DFT results

CaIn2Sb (P4/mmm), at 1.5 GPa by PET-OMat-S (machine-learned potential) → V/N 27 Å^3/atom
MgSc3S (Cmcm) by TM → N(E) within ~0.2 eV of E_F 0.865 states/eV per atom
titanium tungsten platinum silicide TiWPt2Si4 (P2/m) by PET-OMat-S (machine-learned potential) → enthalpy of formation -0.4 eV/atom
C4O2Se4 (P2_1/c), (010) plane strained biaxially by +1.5% by rVV10 → V/N 19 Å^3/atom
C8H6N2O2Se4 (P-1), +1.6% biaxial strain in the (100) plane, other dimensions held by r²SCAN+D3(BJ) → directionally averaged hole effective mass (harmonic mean) 0.574 m_0, ΔE vs. the undeformed cell 0.531 meV/atom, mean in-plane stress (negative in compression) 0.358 GPa
Ag7AuAl2Sb (Cm) by r²SCAN → mass density 9.640 g/cc, average distance from each atom to its closest neighbor 2.770 angstrom, lattice parameter a 14.77 angstrom, unit cell dimension b 4.072 angstrom, c lattice constant 6.736 angstrom, cell angle beta (conventional cell) 106.5 degrees
GeIn2Te4 (I-4m2) by PBEsol → N(E) within ~0.2 eV of E_F 0.548 states/eV per atom
Mg2GeO4 (I4/mmm) by MS0 → strong-absorption onset (α = 10 μm⁻¹) 5.421 eV, R at 589 nm 8.680 %, real part of the complex refractive index at 589 nm 1.835, extinction coefficient at 589 nm 0.000, real part of the complex refractive index at 193 nm 2.106, extinction coefficient at 193 nm 0.287; vs measured: Mg2GeO4 (Fd-3m): refractive index 1.769 (powder, at 589 nm, grain immersion in white light)
MnAu intermetallic (P4/mmm), keeping the MnPd lattice by PBEsol → calculated energy gap 0.0 eV; vs measured: unstrained MnAu (phase not stated): band gap 0 eV (metallic, no gap)
C2H9N4O4As (Cc) by SevenNet-0+D3(BJ) (machine-learned potential) → softest optical mode frequency at q = 0 (negative if unstable) 26.56 cm^-1
yttrium scandium indium nitride Y6ScInN8 (P2/m), (100) plane strained biaxially by -1.5% by r²SCAN → V/N 14 Å^3/atom
RuCo4NiIn2 intermetallic (R-3m) by r²SCAN → mass density 9.653 g/cc, average distance from each atom to its closest neighbor 2.572 angstrom, lattice parameter a 4.238 angstrom, c lattice constant 20.74 angstrom, average distance from the In site to its 14 nearest neighbors 2.766 angstrom
cesium rhodium bromide Cs2RhBr5 (P4/mmm) by SevenNet-0 (machine-learned potential) → C44 3.32 GPa, Voigt-Reuss-Hill Poisson ratio ν_VRH 0.311, polycrystalline longitudinal sound velocity 1.912 km s⁻¹, S-wave velocity of the polycrystalline material 1.001 km s⁻¹, elastic-constant Debye temperature T_D 97.69 K
BiTeF (P3m1) by r²SCAN+D3(BJ) → mass density 7.953 g/cc, average distance from each atom to its closest neighbor 2.688 angstrom, lattice parameter a 4.205 angstrom, average distance from the Te site to its 3 nearest neighbors 3.004 angstrom
sodium strontium selenide Na2SrSe2 (P-3m1), (11-20) plane strained biaxially by -1% by GLLB-SC → calculated energy gap 5.0 eV
Ti2CrN3 (I4/mmm) by PBEsol → incompressibility 289 GPa
HfRh5 intermetallic (Cmmm), (100) plane strained biaxially by +3% by r²SCAN → N(E) within ~0.2 eV of E_F 1.086 states/eV per atom, mean in-plane stress (negative in compression) 9.026 GPa
C10H8N3O6V (C2) by rVV10 → V/N 10 Å^3/atom; vs measured: volume 10.31 Å³/atom (293 K, diffraction)
TaGe2 (P6222) by MS1 → calculated energy gap 0.0 eV; vs measured: band gap 0 eV (C40, a metal, no gap)
manganese disulfide (P6_3mc), FM configuration by rev-vdW-DF2 → V/N 17 Å^3/atom; vs measured: MnS2 (Pa-3): volume 18.76 Å³/atom (diffraction)
HfSi5N8 (I-4), (001) plane strained biaxially by +3% by HSE06 → calculated direct band gap 4.557 eV, ΔE vs. the undeformed cell 18.29 meV/atom, mean in-plane stress (negative in compression) 9.691 GPa
silicon carbide (P3m1), +2% strain applied along the [1-100] axis by HSE06+BSE → R at 589 nm 21.24 %, real part of the complex refractive index at 589 nm 2.710; vs measured: unstrained SiC (trigonal): refractive index 2.654 (293 K)
barium zinc oxide Ba3Zn2O5 (Immm) by CHGNet 0.3.0 (machine-learned potential) → V/N 17 Å^3/atom
ordered CoSi0.5Ge0.5 (P2_1), keeping the Ru2SiGe lattice by HSE06 → calculated energy gap 0.0 eV
Sn3GeO (Cmcm) by PBEsol → enthalpy of formation -0.3 eV/atom
Zn2Ni4CoFeC2 (I4/mmm) by PBEsol → incompressibility 232 GPa
NpAsS (P4/nmm), (001) plane strained biaxially by +1% by r²SCAN → V/N 22 Å^3/atom
MnFeSn2 intermetallic (P4/mmm) by WC (remark: not the ground state; doubtful: it includes the strain energy of another functional's geometry) → enthalpy of formation 0.3 eV/atom
aluminum telluride Al3Te2 (R-3m) by r²SCAN → enthalpy of formation -0.1 eV/atom
rhombohedral arsenic, +1% strain applied along the [1-100] axis by rVV10 (remark: without LO-TO splitting) → highest-frequency Γ mode without LO–TO splitting 242 cm^-1; vs measured: unstrained As (R-3m): highest zone-centre phonon 257 cm⁻¹ (A1g mode, crystalline As, Raman spectroscopy)
HfTi4N5 (I4/mmm) by TM → N(E) within ~0.2 eV of E_F 0.419 states/eV per atom
gallium bismuth oxide Ga2BiO5 (C2/c) by MACE-MPA-0 (machine-learned potential) → V/N 12 Å^3/atom